{"formula": "orthorhombic CsRbLi4AsP", "sg": "Pmm2", "xc": "DFT-LDA", "remark": "without LO-TO splitting", "highest Γ-point phonon frequency [cm^-1]": 481}
{"formula": "Cd4Te3S", "sg": "P-43m", "xc": "PET-OMAD-S (machine-learned potential)", "atomic volume [Å3/atom]": 31.7}
{"formula": "tetragonal AgZnAsO4", "sg": "I-4", "xc": "GGA-PBEsol", "remark": "doubtful", "reciprocal of the direction-averaged inverse hole effective mass [m₀]": 2.152}
{"formula": "double perovskite strontium aluminum tantalate", "xc": "r²SCAN", "atomic volume [Å3/atom]": 11.8}
{"formula": "orthorhombic RuCoAl", "sg": "Cmcm", "case": "(001)-plane biaxial strain: +0.8%", "xc": "r2SCAN+rVV10", "D(E) averaged from about 0.2 eV below to about 0.2 eV above EF [states/eV per atom]": 0.607, "degree of spin polarisation around EF [%]": -42.71, "max. atomic spin moment ms [μ_B]": 2.112, "energy relative to the unstrained structure [meV/atom]": 1.811, "average in-plane normal stress (+ tensile, − compressive) [GPa]": 2.960}
{"formula": "R-niobium pentoxide", "sg": "C2/m", "case": "uniaxial [001] strain of -2%", "xc": "r²SCAN", "theoretical energy gap [eV]": 2.54, "observed": "unstrained Nb2O5 (phase not stated): band gap 3.4 eV (approximate)"}
{"formula": "orthorhombic NbRu7", "sg": "Cmm2", "xc": "PET-OMat-S (machine-learned potential)", "GH [GPa]": 134.8, "E_VRH [GPa]": 345.1, "ν (Hill average)": 0.280, "vL (polycrystal) [km s⁻¹]": 6.164, "transverse elastic wave velocity in the polycrystal [km s⁻¹]": 3.406, "θD from elastic constants [K]": 465.5}
{"formula": "orthorhombic Ni3Zn2Al", "sg": "Cmmm", "xc": "HSE", "D(E) averaged from about 0.2 eV below to about 0.2 eV above EF [states/eV per atom]": 0.254}
{"formula": "trigonal NaRhS2", "sg": "P-3m1", "case": "uniaxial [11-20] strain of +1%", "xc": "GGA-PBEsol", "remark": "without LO-TO splitting", "highest Γ-point phonon frequency [cm^-1]": 327}
{"formula": "monoclinic TaTiMo2", "sg": "C2/m", "xc": "AM05", "atomic volume [Å3/atom]": 15.8}
{"formula": "Y2ScMg", "sg": "P4mm", "xc": "PET-OMat-S (machine-learned potential)", "atomic volume [Å3/atom]": 28.1}
{"formula": "tetragonal PdIn2", "sg": "I4/mcm", "xc": "PET-OMat-S (machine-learned potential)", "minimum optical phonon frequency ω_min at the Γ point (imaginary modes negative) [cm^-1]": 63.14}
{"formula": "wurtzite cadmium telluride", "sg": "P6_3mc", "xc": "sX-LDA", "theoretical direct gap Eg,dir [eV]": 1.361, "observed": "CdTe (P63mc): band gap 1.47 eV (film, UV-Vis absorption)"}
{"formula": "zinc blende indium phosphide", "xc": "DFT-LDA", "atomic volume [Å3/atom]": 24.9, "observed": "volume 25.27 Å³/atom (diffraction)"}
{"formula": "RhTeS2", "sg": "C2/m", "case": "+2.4% biaxial strain in the (001) plane", "xc": "HISS", "theoretical energy gap [eV]": 0.00}
{"formula": "monoclinic Mo2WRu3Ni6", "sg": "C2/m", "case": "(001)-plane biaxial strain: -1.2%", "xc": "vdW-DF2", "D(E) averaged from about 0.4 eV below to about 0.4 eV above EF [states/eV per atom]": 1.005, "energy relative to the unstrained structure [meV/atom]": 5.488, "average in-plane normal stress (+ tensile, − compressive) [GPa]": -5.179}